At the DFT-r2SCAN level, zincblende Si0.5Ge0.5 (uniaxially strained by -1.2% along [001]) shows a V/N of 21.2 Å³/atom. At the OFR2 level, PbHf2C MAX phase shows a V/N of 17.6 Å³/atom. Experiment gives unstrained MoGe2 (Pnma) a volume of 15.65 Å³/atom (diffraction). According to MACE-MPA-0 (machine-learned potential), beta-MoGe2 (uniaxially strained by +0.8% along [110]) has a V/N of 15.8 Å³/atom. According to DFT-PBEsol, Ti2Hf2O7 (space group C2/m) (remark: doubtful: it relaxed to a cell whose proportions differ from the given one's by over 8%) has a V/N of 13.6 Å³/atom.